Computed values

compound  space group  case  functional  result  experiment
MgZnHgTe3  C2221, #20  -  PBEsol  calculated density 5.859 g/cm³; mean nearest-neighbor separation 2.716 angstrom; lattice parameter a 6.286 angstrom; lattice parameter b 19.25 angstrom; cell parameter along the c axis 6.305 angstrom  -
BaSrZr2O6  Imm2  -  PBE  calculated density 5.703 g/cm³; mean nearest-neighbor separation 2.215 angstrom; lattice parameter a 5.926 angstrom; lattice parameter b 8.336 angstrom; cell parameter along the c axis 5.934 angstrom; mean distance between the zirconium site and the 6 closest atoms 2.116 angstrom  -
Ga2NP  P-6m2, #187  -  r2SCAN+D3(BJ)  calculated density 4.369 g/cm³; mean nearest-neighbor separation 2.088 angstrom; lattice parameter a 3.616 angstrom; mean distance between the gallium site and the 3 closest atoms 2.088 angstrom  -
WReSe4  P-6m2  -  PBE+D3(BJ)  calculated density 9.667 g/cm³; mean nearest-neighbor separation 2.530 angstrom; lattice parameter a 3.278 angstrom; cell parameter along the c axis 12.66 angstrom; mean distance between the tungsten site and the 6 closest atoms 2.538 angstrom  -
half-Heusler TaFeSb  -  +0.5% biaxial strain parallel to (001)  PBEsol  calculated density 11.59 g/cm³; mean nearest-neighbor separation 2.555 angstrom; minimum first-shell distance around Ta 2.555 angstrom; longest Ta bond length in the first coordination shell 2.555 angstrom; lattice strain Δd/d0 of the (001) planes -0.306 %  -
Li2MgSb  P63/mmc, #194  -  PBEsol  calculated density 3.062 g/cm³; mean nearest-neighbor separation 2.755 angstrom; lattice parameter a 4.889 angstrom; cell parameter along the c axis 8.379 angstrom; mean distance between the antimony site and the 11 closest atoms 2.999 angstrom  -
FeS  P4/nmm, #129  -  rev-vdW-DF2  calculated density 4.603 g/cm³; mean nearest-neighbor separation 2.165 angstrom; lattice parameter a 3.571 angstrom; cell parameter along the c axis 4.973 angstrom; mean distance between the sulfur site and the 4 closest atoms 2.165 angstrom  density = 4.3 g/cm³ (mackinawite, natural mineral, minor Ni, calculated from X-ray cell), a = 3.675, c = 5.03 Å (mackinawite)
ScAl3O6  R3, #146  -  PBEsol  calculated density 3.986 g/cm³; mean nearest-neighbor separation 1.888 angstrom; lattice parameter a 4.921 angstrom; cell parameter along the c axis 13.22 angstrom; mean distance between the scandium site and the 6 closest atoms 2.107 angstrom  -
CsCl-type AlIr  -  -  PBEsol  calculated density 13.57 g/cm³; mean nearest-neighbor separation 2.592 angstrom; lattice parameter a 2.993 angstrom; mean distance between the iridium site and the 8 closest atoms 2.592 angstrom  density = 13.709 g/cm³ (X-ray), a = 2.987 Å (B2, Ir-rich, nominal 49 at.% Al, powder metallurgy alloy, XRD)
KGeI2Br  P4/mmm  -  PBEsol  calculated density 4.051 g/cm³; mean nearest-neighbor separation 3.036 angstrom; lattice parameter a 5.817 angstrom; cell parameter along the c axis 5.396 angstrom; mean distance between the germanium site and the 6 closest atoms 2.838 angstrom  -
ScB7N8  Amm2, #38  -  rev-vdW-DF2  calculated density 2.517 g/cm³; mean nearest-neighbor separation 1.482 angstrom; lattice parameter a 2.577 angstrom; lattice parameter b 12.71 angstrom; cell parameter along the c axis 9.379 angstrom; mean distance between the scandium site and the 3 closest atoms 1.874 angstrom  -
ScInBN3  P-3m1, #164  -  r2SCAN  calculated density 4.593 g/cm³; lattice parameter a 3.713 angstrom; cell parameter along the c axis 12.88 angstrom; mean distance between the indium site and the 5 closest atoms 2.366 angstrom  -
B2 InLa  -  -  r2SCAN  calculated density 6.792 g/cm³; mean nearest-neighbor separation 3.428 angstrom; lattice parameter a 3.958 angstrom; mean distance between the indium site and the 8 closest atoms 3.428 angstrom  a = 3.985 Å (CsCl type, 298 K)
InGa3P4  R3m, #160  -  PBE  calculated density 4.182 g/cm³; mean nearest-neighbor separation 2.402 angstrom; lattice parameter a 3.972 angstrom; cell parameter along the c axis 39.05 angstrom; mean distance between the phosphorus site and the 4 closest atoms 2.436 angstrom  -
CsRbSCl6  P4/nmm  -  PBEsol  calculated density 3.075 g/cm³; mean nearest-neighbor separation 2.579 angstrom; lattice parameter a 7.079 angstrom; cell parameter along the c axis 9.980 angstrom  -
Ga2ScBN4  Cm, #8  -  PBEsol  calculated density 4.952 g/cm³; mean nearest-neighbor separation 1.768 angstrom; lattice parameter a 11.26 angstrom; lattice parameter b 3.089 angstrom; cell parameter along the c axis 5.353 angstrom; lattice parameter β (conventional cell) 115.2 degrees  -
ZnCdBi4Se8  C2, #5  -  PBEsol  calculated density 7.033 g/cm³; mean nearest-neighbor separation 2.670 angstrom; lattice parameter a 8.242 angstrom; lattice parameter b 13.66 angstrom; cell parameter along the c axis 7.949 angstrom; lattice parameter β (conventional cell) 119.8 degrees  -
WSO6  P4mm, #99  -  PBE  calculated density 5.020 g/cm³; mean nearest-neighbor separation 1.609 angstrom; lattice parameter a 4.864 angstrom; mean distance between the sulfur site and the 5 closest atoms 1.598 angstrom  -
gamma-Li3PO4  -  -  r2SCAN  calculated density 2.478 g/cm³; mean nearest-neighbor separation 1.682 angstrom; lattice parameter a 10.41 angstrom; lattice parameter b 6.090 angstrom; cell parameter along the c axis 4.897 angstrom; mean distance between the phosphorus site and the 4 closest atoms 1.542 angstrom  density = 2.45 g/cm³ (orthorhombic (S1_2)), a = 10.461, b = 6.111, c = 4.921 Å (diffraction, on the paper's own axes)
AlB3P4  Pmm2, #25  -  r2SCAN+D3(BJ)  calculated density 2.121 g/cm³; mean nearest-neighbor separation 1.909 angstrom; lattice parameter a 3.340 angstrom; lattice parameter b 7.207 angstrom; cell parameter along the c axis 5.961 angstrom; average distance from the P site to its first coordination shell 1.911 angstrom  -
RbBaInP2  P-4m2  -  PBEsol  calculated density 3.400 g/cm³; mean nearest-neighbor separation 3.042 angstrom; lattice parameter a 5.024 angstrom; cell parameter along the c axis 7.731 angstrom; mean distance between the barium site and the 4 closest atoms 2.947 angstrom  -
CdSnO3  Pnma  -  r2SCAN  calculated density 7.590 g/cm³; mean nearest-neighbor separation 2.106 angstrom; lattice parameter a 5.616 angstrom; lattice parameter b 7.922 angstrom; cell parameter along the c axis 5.491 angstrom; shortest Sn–X distance (X any atom) 2.059 angstrom  density = 7.615 g/cm³ (perovskite type, X-ray cell volume), a = 5.575, b = 7.871, c = 5.459 Å (powder, on the paper's own axes)
Cs4RhAgC4  P-3m1, #164  -  PBEsol  calculated density 4.568 g/cm³; mean nearest-neighbor separation 2.226 angstrom; lattice parameter a 5.620 angstrom  -
InAl5P6  P3m1, #156  -  PBEsol  calculated density 2.839 g/cm³; mean nearest-neighbor separation 2.383 angstrom; lattice parameter a 3.906 angstrom; cell parameter along the c axis 19.28 angstrom; average distance from the P site to its first coordination shell 2.393 angstrom  -